Computed values

At the PBE level, MnP-type palladium monosilicide shows a lattice constant a of 5.617 Å, a lattice constant b of 3.460 Å and a lattice constant c of 6.194 Å. Experiment gives it a = 5.65, b = 3.4, c = 6.15 Å (powder, X-ray diffraction, on the paper's own axes).